Simulation summary

[r2SCAN meta-GGA] orthorhombic Zr3Co4Si4 (Immm), -2.4% (001) biaxial strain, out-of-plane dimension fixed: density of states N(E) averaged over approximately EF ± 0.4 eV = 0.609 states/eV per atom, half-trace of the in-plane stress tensor (compression negative) = -12.28 GPa
[rSCAN] rhombohedral CaLa2PbO6 (R-3) (remark: doubtful: it includes the strain energy of another functional's geometry): E_f = -2.85 eV atom⁻¹
[DFT (PBEsol)] hexagonal VNiGe (P-62m): mean atomic volume = 12.7 A^3/atom
[PBEsol+DMFT] CaCu5-type lanthanum pentanickel: long-time d-shell moment in the paramagnet (maximum over sites) = 0.193 μ_B, largest instantaneous d-electron local moment = 1.032 μ_B, quasiparticle mass enhancement = 1.836
[PET-OMat-S (machine-learned potential)] tetragonal Ta4RhFe3 (P4/mmm): E_f = -0.18 eV atom⁻¹
[HSE06 hybrid DFT] cubic Cu3Ga (Fm-3m): computed bandgap energy = 0.00 eV
[vdW-DF-C09] tetragonal Mg4LaIn3 (P4/mmm): mean atomic volume = 26.0 A^3/atom
[r2SCAN meta-GGA] γ-lithium orthophosphate: lowest optical phonon frequency at Γ (imaginary shown as negative) = 94.50 cm⁻¹
[evGW@r²SCAN] coesite (silicon(IV) oxide) (C2/c), (010) biaxial strain, ε = -1.6%: computed lowest direct bandgap = 10.00 eV [measured: unstrained SiO2 (P42/mnm): optical gap 8.75 eV (single crystal, 290 K, optical absorption threshold)]
[r2SCAN meta-GGA] trigonal TlNiInF6 (P312) (remark: doubtful: two programs disagree under PBEsol): conduction-band effective mass = 2.92 mₑ
[DFT-LDA] rhombohedral Ba2IrAu (R3m), +2.4% (0001) biaxial strain, out-of-plane dimension fixed (remark: doubtful: the average over energy may be far from the value at the Fermi level itself, and can even change the other way): density of states N(E) averaged over approximately EF ± 0.2 eV = 0.749 states/eV per atom
[DFT (PBEsol)] tetragonal ScGeTaO6 (P4_2nm) (remark: without LO-TO splitting): highest optical phonon frequency at Γ = 826 cm⁻¹
[rev-vdW-DF2] tetragonal SNF (P-42_1c), at 1 gigapascals: median energy of optical transitions = 7.721 eV
[rSCAN] LiNbRhAl (F-43m): mean atomic volume = 14.4 A^3/atom
[r2SCAN meta-GGA] cubic CaPb3 (Pm-3m): lattice parameter a = 4.921 angstrom, density ρ = 9.220 g cm⁻³, average distance from each atom to its closest neighbor = 3.480 angstrom [measured: a = 4.9 Å (cP4)]
[TM] cubic Cd2Si (Fm-3m): E_f = 0.23 eV atom⁻¹
[SG4] tetragonal AgCu2AsSe4 (I-42m): density of states N(E) averaged over approximately EF ± 0.2 eV = 0.171 states/eV per atom
[DFT (PBEsol)] LaFe2Ga (P63/mmc): lowest optical phonon frequency at Γ (imaginary shown as negative) = 33.87 cm⁻¹
[PET-OMat-S (machine-learned potential)] YPd2 (Fd-3m): vL (polycrystal) = 4.391 km/s, transverse acoustic velocity vT in polycrystalline form = 2.169 km/s, θD from the mean sound velocity = 271.7 K
[rev-vdW-DF2] rhombohedral Hf3VS8 (R-3m): mean atomic volume = 21.4 A^3/atom
[TPSS] PbRhO3 (P63/mmc), on the lattice of BaRhO3: density of states N(E) averaged over approximately EF ± 0.2 eV = 0.545 states/eV per atom
[HSE06+D3] triclinic C10H9N3 (P-1), at 1.5 gigapascals: computed lowest direct bandgap = 3.546 eV, harmonic average of the effective mass of holes over crystal directions = 2.386 mₑ
[DFT (PBEsol)] cubic Ag4InBi (F-43m): bulk elastic modulus = 87 GPa
[HISS] tetragonal Ti2Fe2Ir2SnAl (P-4m2), uniaxial [110] strain of -3%: magnetic moment = 0.13 Bohr magnetons per atom